Computed values

According to DFT-PBEsol, Tl3AsSe3 (R3m) (+1.5% uniaxial strain along [1-100]) has an a of 9.899 Å, a c-axis length of 6.940 Å, a ρ_calc of 7.877 g/cc, an average nearest-neighbor distance of 2.699 Å, a shortest bond length from Se to its first coordination sphere of 2.414 Å and a longest center-to-vertex distance in the Se coordination polyhedron of 2.417 Å. In the lab, unstrained Tl3AsSe3 (R3m) shows a = 9.8, c = 7.08 Å and a density of 7.83 g/cm³.
According to r2SCAN+SOC, Pd8Sn2Bi (C2/m) has a theoretical bandgap energy of 0.00 eV.
At the MS-PBEl level, RhBiF6 (R-3) shows an E_f of -1.86 eV per atom.
At the PBEsol+D3(BJ) level, Al2GaSb3 (P3m1) (P3m1 site ordering, fraction of unlike pairs = 17%) (remark: doubtful: it includes the strain energy of another functional's geometry) shows an E_f of -0.03 eV per atom.
According to HSE06+D3, Sn3Hf2S6Se4 (P3m1) (external pressure of 1 GPa) has a theoretical direct gap Eg,dir of 1.972 eV and a directionally averaged hole effective mass (harmonic mean) of 0.332 m0.
At the DFT (r2SCAN) level, GaHg2AuSe3S (Cm) shows an E_f of -0.32 eV per atom.
At the rev-vdW-DF2 level, OF2 (Pnma) (remark: doubtful: the pseudopotential, basis or grid may have caused an error) shows a directionally averaged hole effective mass (harmonic mean) of 5.059 m0.
According to hybrid DFT (HSE06), Sc2AsSb (P63/mmc) has a theoretical bandgap energy of 0.00 eV.
According to DFT-PBEsol, Ag7Nb (Fm-3m) (remark: doubtful: a missing or small moment may come from starting with too little spin, or none) has a near-Fermi-level density of states (DOS, window half-width ≈ 0.2 eV) of 1.171 states/eV per atom.
At the hybrid DFT (HSE06) level, Zn4Pd4MgLi3 (Cm) shows a near-Fermi-level density of states (DOS, window half-width ≈ 0.4 eV) of 0.219 states/eV per atom.
According to GW (G0W0 from r2SCAN), Al2ScLaO6 (P-3m1) has an energy at which optical absorption first reaches 10 per micrometre of 5.856 eV, a reflectance at 589 nm of 9.637 %, a 589 nm refractive index of 1.900, a 589 nm extinction coefficient of 0.000, a 193 nm refractive index of 2.482 and a 193 nm extinction coefficient of 0.209.
At the r2SCAN+rVV10 level, Li2Pb2STeF2 (P4mm) (at the lattice parameters of Ba2Li2STeF2) shows an average nearest-neighbor distance of 2.574 Å and a ⟨d⟩ from the Pb site to its 4 NNs of 2.596 Å.
According to M05-2X, β-digallium triselenide (Cc) (ε = +1% along [010], all other strain components zero) has a theoretical direct gap Eg,dir of 4.685 eV. As measured, unstrained Ga2Se3 (Cc) has a band gap of 2.28 eV (optical absorption edge).
According to DFT-PBEsol, NiAgCo4 (P-6m2) has an average volume per atom of 11.6 Å^3/atom.
At the hybrid DFT (HSE06) level, MnCu2TeO6 (R3) shows a magnetic moment of 0.30 Bohr magnetons per atom.
At the DFT-PBEsol level, Sn2AuSb3 (Cc) shows an E_f of 0.03 eV per atom.
At the DFT-PBEsol level, SnCs2Br4I2 (I4/mmm) shows a GH of 5.63 GPa, a Young's modulus (Voigt–Reuss–Hill average) of 14.43 GPa, a C11 of 18.63 GPa, a C12 of 5.47 GPa and a C13 of 9.00 GPa.
According to r2SCAN+rVV10, FeCuBr2I2 (P1) (+2% biaxial strain parallel to (010), zero out-of-plane strain) (remark: doubtful) has a directionally averaged hole effective mass (harmonic mean) of 1.742 m0.
At the DFT (r2SCAN) level, PdAg2O2 (Immm) (under biaxial strain of +2% in the (010) plane) shows an average volume per atom of 14.0 Å^3/atom. Experiment gives unstrained PdAg2O2 (Immm) a volume of 13.56 Å³/atom (diffraction).
According to DFT (r2SCAN), In2BaB2O7 (Cmcm) (remark: doubtful) has a directionally averaged hole effective mass (harmonic mean) of 2.111 m0.
At the SevenNet-0 (machine-learned potential) level, NbCuO3 (C2/m) (ε = +4.5% along [100], all other strain components zero) shows a total energy per atom referenced to zero strain of 6.894 meV/atom and a tension-positive uniaxial stress of 3.441 GPa.
At the HISS level, Ni12Pt3Mn (P4/mmm) (at the lattice parameters of MnCo3Ni12) shows a magnetic moment of 0.93 Bohr magnetons per atom.
According to hybrid DFT (HSE06), CdZn2O3 (P3m1) has a theoretical direct gap Eg,dir of 1.113 eV.
According to DFT (LDA), RuTiBr6 (P-31m) (under biaxial strain of +1% in the (0001) plane) has an average volume per atom of 25.5 Å^3/atom.